According to GW (G0W0 from PBE), wurtzite SiC (sheared by +2.25% between the [0001] and [11-20] axes) has a calculated band-gap energy of 3.07 eV. As measured, unstrained SiC (2H, P63mc) has a band gap of 3.3 eV (298 K, indirect, approximate).

According to LDA, B2 PdCu (Pm-3m, no. 221) (remark: doubtful) has a DOS within ~0.2 eV of EF of 0.732 states/eV per atom.

At the PBEsol on HSE06 bands with spin–orbit coupling level, Ca1 Mg2 N2 (P-3m1, no. 164) (biaxially strained by -2.4% in the (0001) plane) shows a spherically averaged electron mobility μn (300 K) of 284.8 cm²/(V s), an electron mobility at 300 K averaged over directions in the strained plane of 246.0 cm²/(V s) and an electron mobility perpendicular to the strained plane at 300 K of 362.3 cm²/(V s).

At the PBEsol level, Cu2 La1 Si2 (I4/mmm, no. 139) shows a mean atomic volume of 16.6 Å³/atom.

At the PET-OMat-S (machine-learned potential) level, RhPtAgAl3 (P4mm) shows an elastic modulus C44 of 64.93 GPa and a νH of 0.386.

According to PBEsol, Al1 As1 (under uniaxial strain of +1.5% in the [110] direction) has an aggregate compressional wave velocity VP of 5.783 km s⁻¹, a speed of sound (shear waves, polycrystal) of 3.279 km s⁻¹ and a Debye temperature from elastic constants of 381.4 K. In experiments on unstrained Al1 As1 (F-43m), the longitudinal speed of sound is 5.7 km/s (approximate, derived from GaAs/Al1 As1 superlattice line frequencies with elastic model, along growth axis, Raman folded acoustic phonons). In experiments on unstrained Al1 As1 (sphalerite, F-43m), the Debye temperature is 417 K.

According to PBE, ordered Ta0.5Nb0.5Si (P-6m2, no. 187) (remark: doubtful: it includes the strain energy of another functional's geometry) has an enthalpy of formation of 0.17 eV per atom.

According to GW (G0W0 from PBE), half-Heusler YPtSb has a calculated minimum direct energy gap of 0.690 eV. When YPtSb (F-43m) is measured, the band gap is 0.16 eV (high-temperature resistivity).

According to r²SCAN, β-LiAl (Fd-3m, no. 227) (under 5 GPa) has a DOS within ~0.2 eV of EF of 0.127 states/eV per atom, an orientationally averaged unscreened plasma frequency of 2.531 eV and a directionally averaged resistivity–mean free path product of 40.35 10⁻¹⁶ Ω m².

At the PBE level, half-Heusler HfNiSi shows a mean atomic volume of 16.3 Å³/atom.

At the r²SCAN level, C1 Ca1 N2 (R-3m, no. 166) (biaxially strained by +1.6% in the (0001) plane) shows a lattice strain Δd/d0 of the (0001) planes of -0.831 %.

At the PBEsol level, galena (PbS) (Fm-3m, no. 225) (biaxially strained by +3% in the (111) plane) (remark: without LO-TO splitting) shows a highest-frequency Γ mode without LO–TO splitting of 73 1/cm. When unstrained PbS (Fm-3m) is measured, the highest zone-centre phonon is 65.04 cm⁻¹ (300 K, zone-centre TO phonon).